Calculated properties

Ti<sub>2</sub>Hf<sub>2</sub>CN (010) (space group Cmmm), 3.8 Å film by rev-vdW-DF2 -> vacuum work function 3.8 eV
rock-salt tin telluride (space group Fm-3m), neutral tin antisite on the tellurium site (Sn<sub>Te</sub>), 32-atom cell, Te-rich by PBE (remark: doubtful: it includes the strain energy of another functional's geometry) -> defect formation enthalpy ΔH<sub>f</sub> 1.8 eV
Pt<sub>2</sub>Sn<sub>2</sub>Se<sub>7</sub>S, sheet by PBEsol -> mean nearest-neighbour distance 2.502 Å, thickness d from the bottommost to the topmost atom 3.027 Å, length of lattice vector a 7.463 Å, lattice parameter b 12.89 Å, mean S–neighbor distance (3 nearest neighbors) 2.461 Å, mean Se–neighbor distance (3 nearest neighbors) 2.604 Å
cubic gallium antimonide by SevenNet-l3i5 (machine-learned potential) -> incompressibility 25 GPa; vs measured: bulk modulus 56.1 GPa (4-coordinated)
zinc-blende cadmium selenide by PBE -> ΔE<sub>f</sub> -0.6 eV/atom; vs measured: CdSe (P63mc): formation enthalpy -140 kJ/mol (298 K, thermochemical tables)
Ga<sub>2</sub>In<sub>3</sub>P<sub>3</sub>As<sub>2</sub> (space group Imm2) by PET-OMAD-S (machine-learned potential) -> lowest zone-centre optic mode frequency (negative when imaginary) 42.86 1/cm
CuAuSb (010) (space group Pmm2), 14.7 Å film by PBEsol -> density of states within about 0.2 eV of the Fermi energy 0.339 states/eV per atom
HPbOBr (space group Pnma), (100) surface, 3.6 Å film by LDA -> ionization potential 6.2 eV
ZrSeTe (space group P3m1), sheet, 2 layers by LDA -> cleavage energy E<sub>cl</sub> 0.3 J m⁻²
θ-alumina (001), 10.9 Å film by LDA (remark: doubtful: it includes the strain energy of another functional's geometry) -> surface energy σ 1.9 J m⁻²; vs measured: Al2O3 (phase not stated): mean surface energy 0.905 J/m² (face)
MoWS<sub>2</sub>Se<sub>2</sub>, bismuth substituting for selenium (Bi<sub>Se</sub>) (next to 1 Mo and 2 W) in a sheet, 1 in 12 by HSE06 -> calculated largest gap near E<sub>F</sub> 1.151 eV, calculated occupied-unoccupied gap 0.703 eV, total magnetic moment per cell 1 μB, maximum atom-resolved spin moment 0.207 μB
α-Ga2O3 (space group R-3c), (0001) surface, 4.5 Å film by PBE -> E<sub>vac</sub> − E<sub>CBM</sub> 3.9 eV; vs measured: Ga2O3 (β): electron affinity 4 eV (bulk)
NiCuAl (space group P3m1) by PBE -> length of lattice vector a 2.685 Å, c lattice constant 6.040 Å
MoW<sub>3</sub>Si<sub>8</sub> (010) (space group Immm), 3.9 Å film by vdW-DF-cx -> vacuum work function 4.5 eV
SnSi<sub>5</sub>C<sub>6</sub> (space group P3m1), neutral interstitial lithium (Li<sub>i</sub>), 48-atom cell by PBEsol -> maximum host-atom displacement Δr<sub>max</sub> 0.098 Å
Na<sub>2</sub>KAsO<sub>4</sub> (100) (space group I-42m), 5.7 Å film by r²SCAN -> E<sub>vac</sub> − E<sub>CBM</sub> 2.2 eV
SnMgP<sub>2</sub> (space group I-42d), neutral missing phosphorus atom (v<sub>P</sub>), 32-atom cell by PBE -> total magnetic moment per cell 0.925 μB, maximum atom-resolved spin moment 0.115 μB
NiMnS<sub>2</sub> (10-10) (space group R-3m), 5.8 Å film by LDA (remark: doubtful) -> vacuum work function 5.3 eV
Si<sub>3</sub>C (space group P-4m2), phosphorus substituting for silicon (P<sub>Si</sub>) (next to 4 Si), under +1.2% of biaxial strain in the (001) plane, 16.7% P by r²SCAN -> density of states within about 0.4 eV of the Fermi energy 0.217 states/eV per atom
NiPt<sub>4</sub>W<sub>2</sub>Si<sub>5</sub> (space group Pm) by r²SCAN -> ρ<sub>calc</sub> 12.70 g/cm3, mean nearest-neighbour distance 2.427 Å, length of lattice vector a 5.488 Å, lattice parameter b 3.427 Å, c lattice constant 9.372 Å, β (conventional cell) 91.82 deg
Ga2TaScAs2 (110) surface (space group F222), 8.8 Å thin film by PBEsol -> vacuum work function 4.0 eV
wurtzite gallium phosphide (10-10), 6.7 Å film by PBE -> E<sub>vac</sub> − E<sub>CBM</sub> 3.8 eV; vs measured: GaP (cubic, F-43m): electron affinity 3.8 eV
indium (In) (space group I4/mmm) by rev-vdW-DF2 -> volume 27 Å³ per atom; vs measured: volume 25.49 Å³/atom (diffraction)
MoSeTe (space group R3m), sheet, 3 layers by r²SCAN -> calculated minimum direct band gap 0.212 eV